[r²SCAN] ordered Cd0.5Zn0.5O (R3m, no. 160) (remark: doubtful: it includes the strain energy of another functional's geometry): formation energy from the elements = -1.36 eV per atom
[MACE-MPA-0 (machine-learned potential)] AuCoPb4 (I422, no. 97): V/N = 24.4 Å³ per atom
[PBE+rVV10L] SbSe4V, isolated sheet, keeping the SbNbSe4 lattice: mean density of states in a window of roughly ±0.2 eV centred on EF = 0.622 states/eV per atom, DOS spin polarization near EF = 40.19 %, maximum atom-resolved spin moment = 0.750 μB
[PBEsol] LiO2Sc (I41/amd, no. 141): unit-cell edge length a = 4.176 Å, unit-cell parameter c = 9.214 Å, crystallographic density Dx = 3.468 g/cc, mean nearest-neighbour distance = 2.096 Å; vs experiment: a = 4.179, c = 9.361 Å (tetragonal, Rietveld refinement)
[PET-OMat-S (machine-learned potential)] hexagonal MnTe, [0001] axis strained by -4.5%, remaining dimensions unchanged (remark: doubtful: it relaxed to a cell whose proportions differ from the given one's by over 8%): strain energy per atom = 12.05 meV per atom, σ (uniaxial, tension positive) = -3.627 GPa
[PBEsol] ordered Mg0.75Zn0.25O (Pmmm, no. 47), -3% strain applied along the [100] axis: distance from zinc to the furthest atom in its first coordination sphere = 2.133 Å, mean transverse normal strain = 0.676 %
[LDA] InS (R3m): calculated minimum direct energy gap = 0.661 eV; vs experiment: InS (β, orthorhombic): smallest direct gap = 2.58 eV
[PW91] InLaPt4 (F-43m, no. 216), biaxial ε∥ = -0.5%, (001) plane: mean density of states in a window of roughly ±0.2 eV centred on EF = 0.456 states/eV per atom
[PBE] Ag2Co3Cu (P3m1, no. 156): unit-cell edge length a = 2.672 Å, unit-cell parameter c = 26.21 Å, crystallographic density Dx = 9.342 g/cc, mean nearest-neighbour distance = 2.557 Å, shortest Ag–neighbor distance in the first coordination shell = 2.672 Å, distance from silver to the furthest atom in its first coordination sphere = 2.800 Å
[PBEsol] Nb2O8TiW (Pm, no. 6): V/N = 11.2 Å³ per atom
[PBE] wurtzite BP (P63mc), -3% uniaxial strain along [11-20]: unit-cell edge length a = 3.185 Å, unit-cell parameter c = 5.310 Å, crystallographic density Dx = 3.029 g/cc, mean nearest-neighbour distance = 1.935 Å, shortest B–neighbor distance in the first coordination shell = 1.935 Å, distance from boron to the furthest atom in its first coordination sphere = 1.980 Å; vs experiment: unstrained BP (cubic, F-43m): density = 2.9 g/cm³ (298 K)
[mBJ] Li2CdSnS4 (Pmn21), +3% biaxial strain in the (010) plane, other dimensions held: hole eff. mass (directional harmonic avg.) = 1.020 m_e
[r²SCAN] Al2CuNi (P2/m, no. 10), biaxial ε∥ = -0.5%, (001) plane: mean density of states in a window of roughly ±0.2 eV centred on EF = 0.337 states/eV per atom, average vF = 7.149 10⁵ m/s
[PBE] ordered Ge1.5Si1.5N4 (Pm, no. 6), biaxial ε∥ = +1.2%, (100) plane (remark: doubtful): strain energy per atom = 3.299 meV per atom
[PBE] Cd3Cu3P4 (P-42m): formation energy from the elements = 0.16 eV per atom
[BLYP] N2SrZr (R-3m, no. 166), biaxial ε∥ = -0.8%, (0001) plane (remark: without LO-TO splitting): maximum zone-center phonon frequency (no LO-TO splitting) = 577 cm-1
[RPBE] CrSiTe3, sheet, +3% biaxial strain in its plane: maximum atom-resolved spin moment = 2.942 μB
[r²SCAN] Cl2Hg, isolated sheet: mean nearest-neighbour distance = 2.529 Å, thickness t measured between outermost atomic centres = 3.089 Å, unit-cell edge length a = 4.005 Å, ⟨d⟩ from the Cl site to its 2 NNs = 2.529 Å
[LDA] Fe2PdRh (P4/mmm, no. 123) (remark: not the ground state): magnetic moment per atom = 1.66 Bohr magnetons per atom
[SevenNet-l3i5 (machine-learned potential)] LiFe6SnGe3 (R3m), -0.8% biaxial strain in the (0001) plane: V/N = 13.6 Å³ per atom
[LDA] FeIrNiPt (P2/m, no. 10) (remark: not the ground state): mean density of states in a window of roughly ±0.2 eV centred on EF = 1.228 states/eV per atom, average vF = 3.261 10⁵ m/s, DOS spin polarization near EF = -16.36 %, maximum atom-resolved spin moment = 2.478 μB
[SCAN] GeMoSi3V (Amm2, no. 38) (remark: doubtful: it includes the strain energy of another functional's geometry): formation energy from the elements = -0.33 eV per atom
[EAM (force field)] Co2NiPt (Pmmm, no. 47): compression modulus = 191 GPa
[LAK] CSZr2 MAX phase (remark: doubtful: it includes the strain energy of another functional's geometry): formation energy from the elements = -1.49 eV per atom
[non-SCC DFTB+LJ (tight binding)] MoS2, isolated sheet, ε = +3% along the shortest lattice translation, zero transverse strain: lowest zone-centre optic mode frequency (negative when imaginary) = 477.4 cm-1
[PBE] InGaAl4N6 (P3m1): me* = 0.27 m_e
[r²SCAN+D3(BJ)] WMoSe4 (Pmma), -0.5% biaxial strain in the (001) plane: V/N = 20.3 Å³ per atom
[SevenNet-l3i5 (machine-learned potential)] Na2GeO3 (Cmc21), +2.25% biaxial strain in the (001) plane, other dimensions held: strain energy per atom = 5.917 meV per atom, mean in-plane normal stress in the tension-positive convention = 2.723 GPa
[PBE] α-FeHO2: unit-cell edge length a = 10.03 Å, b lattice parameter = 3.020 Å, unit-cell parameter c = 4.662 Å, crystallographic density Dx = 4.181 g/cc, mean nearest-neighbour distance = 1.434 Å; vs experiment: a = 9.951, b = 3.018, c = 4.598 Å (273 K, diffraction, on the paper's own axes), density = 4.28 g/cm³ (goethite, specific gravity)
[PBEsol] FeMnNi2 (Pmmm, no. 47), biaxial ε∥ = -1.5%, (010) plane: magnetic moment per atom = 0.00 Bohr magnetons per atom
[PBE] A15 GaNb3: V/N = 17.4 Å³ per atom; vs experiment: volume = 17.21 Å³/atom (diffraction)
[PBEsol] Nb4O5S5 (P-1, no. 2): unit-cell edge length a = 5.383 Å, b lattice parameter = 6.154 Å, unit-cell parameter c = 9.988 Å, crystallographic density Dx = 3.215 g/cc, mean nearest-neighbour distance = 2.050 Å